Computed values

trigonal Pd3Sb2S8 in P-3m1, same cell size and shape as Pd3V2S8
functional: rVV10
N(E) within ~0.4 eV of E_F: 0.373 states/eV per atom

monoclinic ordered CsHgBrI1.5Cl0.5 in Pm
functional: DFT (LDA)
calculated E_g (direct): 2.315 eV

hexagonal ordered GaTe0.5Se0.5 in P6_3mc
functional: r²SCAN+D3(BJ)
calculated E_g (direct): 0.902 eV
observed: GaTe0.5Se0.5 (alloy, monoclinic, C2/m): band gap = 1.8 eV (nanostructure, photoluminescence)

tetragonal Cd2ZnS2Se in I4mm
functional: DFT-PBEsol
calculated band-gap energy: 0.00 eV

cubic CuRu in Pm-3m
functional: DFT-PBEsol
calculated band-gap energy: 0.00 eV

NiVO4 in Imma, +2.4% biaxial strain in the (001) plane
functional: DFT (r2SCAN)
cell parameter a: 5.837 Å
b: 6.267 Å
unit-cell edge length c: 6.629 Å
ρ: 4.757 g/cc
average nearest-neighbor distance ⟨d_NN⟩: 1.809 Å
shortest Ni–neighbor distance in the first coordination shell: 1.914 Å

monoclinic Zn2Ni4Sc3 in C2/m
functional: AM05
N(E) within ~0.2 eV of E_F: 0.579 states/eV per atom

tetragonal Fe3Ta2La in P4/mmm, spin-polarized, FM
functional: DFT (r2SCAN)
N(E) within ~0.4 eV of E_F: 0.796 states/eV per atom
spin polarization ratio near the Fermi energy: -14.63 %
max. atomic spin moment m_s: 1.118 Bohr magnetons